## GeSiTaZr (Pmm2), at 16 GPa
DFT (r2SCAN) results
computed bandgap energy: 0.00 eV

## AlAu₆F₁₂Ga (R3̄m), at 10 GPa
DFT (PBEsol) results
volume per atom: 12.7 A^3/atom

## Cd5S3Se2 (R3m)
DFT (PBEsol) results
volume per atom: 26.1 A^3/atom

## ordered W₀.₂₅Mo₀.₇₅Te₂ (Imm2)
rev-vdW-DF2 results
cell length a: 3.535 Å
lattice parameter b: 28.14 Å
unit cell dimension c: 6.123 Å
crystal density: 8.139 g/cm3
mean nearest-neighbour distance: 2.732 Å
shortest bond length from W to its first coordination sphere: 2.733 Å

## AgAu₂N (P4/mmm), +1% biaxial strain in the (001) plane, other dimensions held
DFT (PBE) results
remark: without LO-TO splitting
maximum zone-center phonon frequency (no LO-TO splitting): 440 cm-1

## wurtzite CdTe (P63mc), -0.5% uniaxial strain along [1-100]
bond-order (force field) results
volume per atom: 34.0 A^3/atom
experimental value: unstrained CdTe (F-43m): volume 34.01 Å³/atom (diffraction)

## NbO₆Pb₂Zr (Fm3̄m), +1.6% biaxial strain in the (001) plane
DFT (PBEsol) results
density of states within about 0.2 eV of the Fermi energy: 0.383 states/eV per atom
strain energy E_s: 7.298 meV per atom
average in-plane normal stress (+ tensile, − compressive): 5.464 GPa

## O₂Sn (P4₂/nmc)
DFT (PBEsol) results
remark: doubtful: the cell is unstable against strain in DFT
stiffness matrix element C11: 271.6 GPa
stiffness matrix element C12: 251.4 GPa
stiffness matrix element C13: 75.57 GPa
stiffness matrix element C33: 206.7 GPa
stiffness matrix element C44: -19.11 GPa

## Li3SiC2 (Imm2)
DFT (PBE) results
electron effective mass: 0.86 m_0

## ordered Ge₀.₅Si₀.₅O₂ (I4̄), +2.4% biaxial strain in the (110) plane
DFT (r2SCAN) results
strain energy E_s: 3.616 meV per atom
average in-plane normal stress (+ tensile, − compressive): 1.809 GPa

## InGa2As3 (P3m1)
SevenNet-0 (machine-learned potential) results
formation energy: -0.29 eV/atom

## tetragonal OSn, +1.5% biaxial strain in the (001) plane
DFT-LDA results
strain energy E_s: 4.101 meV per atom
average in-plane normal stress (+ tensile, − compressive): 2.713 GPa

## Al₂AsGaSb₂ (P3m1)
DFT (PBEsol) results
crystal density: 4.534 g/cm3
mean nearest-neighbour distance: 2.558 Å
cell length a: 4.245 Å
unit cell dimension c: 10.37 Å
average Sb-site bond length (4 nearest neighbors): 2.633 Å

## CoPd (P6̄m2)
DFT (PBEsol) results
cell length a: 2.659 Å
unit cell dimension c: 4.191 Å
crystal density: 10.70 g/cm3
mean nearest-neighbour distance: 2.598 Å
smallest separation between any palladium atom and another atom: 2.598 Å

## CoNi₄Si₁₀ (R3̄m), +0.75% uniaxial strain along [0001]
DFT (PBE) results
density of states within about 0.4 eV of the Fermi energy: 0.241 states/eV per atom
strain energy E_s: 0.489 meV per atom
uniaxial normal stress (compression negative): 1.652 GPa

## ordered In₀.₆₂₅Al₀.₃₇₅N (C2/m), C2/m order with 50% unlike pairs
DFT (PBEsol) results
computed E_g^dir: 1.306 eV

## Cd₅HgS₅Se (P3m1), at 0.5 GPa
HSE06@PBE results
computed E_g^dir: 1.292 eV

## LiCrO2 (C2/m)
DFT-LDA results
crystal density: 4.684 g/cm3
mean nearest-neighbour distance: 1.971 Å
cell length a: 4.740 Å
lattice parameter b: 2.867 Å
unit cell dimension c: 5.009 Å
angle β between the conventional lattice vectors a and c: 108.7 degrees

## InS, two-dimensional crystal, +1.6% uniaxial strain in its plane, at right angles to a shortest lattice vector
DFT (PBE) results
mean nearest-neighbour distance: 2.549 Å
thickness between the outermost atoms: 5.155 Å
shortest bond length from S to its first coordination sphere: 2.549 Å
distance from sulfur to the furthest atom in its first coordination sphere: 2.559 Å
transverse in-plane strain ε_trans: -0.429 %

## MoS₂Se₂W (Pm)
GFN1-xTB (tight binding) results
remark: doubtful: it relaxed to a cell whose proportions differ from the given one's by over 8%
computed E_g^dir: 1.296 eV
experimental value: MoS2Se2W (alloy, P63/mmc): optical gap 1.74 eV (nanostructure, UV-Vis absorbance)

## PW (P6̄m2), at 2.5 GPa
DFT (PBEsol) results
cell length a: 3.201 Å
unit cell dimension c: 3.190 Å
crystal density: 12.60 g/cm3
mean nearest-neighbour distance: 2.441 Å
smallest separation between any tungsten atom and another atom: 2.441 Å
experimental value: PW (MnP type, Pnma) at ambient pressure: density 12.06 g/cm³ (direct density measurement)

## AgAlCo (P3m1), on the lattice of CoCuAl
DFT (PBE) results
magnetization M: 0.23 μ_B/atom

## Cs2MnW3O12 (R-3m)
DFT (r2SCAN) results
magnetization M: 0.17 μ_B/atom

## IrO₈Ru₃ (Cmmm)
MACE-MPA-0 (machine-learned potential) results
modulus of rigidity (Hill average): 79.16 GPa
aggregate Young's modulus Y (VRH): 214.1 GPa

## AgAl₃FeNi₃ (P4mm)
PET-OMat-S (machine-learned potential) results
remark: without LO-TO splitting
maximum zone-center phonon frequency (no LO-TO splitting): 345 cm-1

## S₃SiZn (Cc), -1.5% uniaxial strain along [001]
DFT (PBEsol) results
remark: doubtful
harmonic mean of the directional hole effective masses: 1.342 m_0

## NbO₆ScSr₂ (Pmm2)
DFT (PBE) results
remark: doubtful: it includes the strain energy of another functional's geometry
formation energy: -3.01 eV/atom

## Hf2Si3N5 (I4/mmm)
DFT (PBEsol) results
crystal density: 8.341 g/cm3
mean nearest-neighbour distance: 1.893 Å
cell length a: 2.918 Å
unit cell dimension c: 23.90 Å
average Si-site bond length (6 nearest neighbors): 2.020 Å

## Li₅Sb (R32)
DFT (r2SCAN) results
density of states within about 0.2 eV of the Fermi energy: 0.361 states/eV per atom

## NbP (I4₁md)
DFT (PBE) results
remark: without LO-TO splitting
maximum zone-center phonon frequency (no LO-TO splitting): 380 cm-1
experimental value: highest zone-centre phonon 389.2 cm⁻¹ (non-centrosymmetric body-centred tetragonal (NbAs type), single crystal, 300 K, polarized micro-Raman)

## PtTe (R3̄m), +2% biaxial strain in the (0001) plane
PBE+D3(BJ) results
volume per atom: 22.7 A^3/atom
experimental value: unstrained PtTe (R-3m): volume 22.65 Å³/atom (diffraction)

## ordered Mg₀.₈Zn₀.₂O (Immm)
DFT (PBE) results
formation energy: -2.39 eV/atom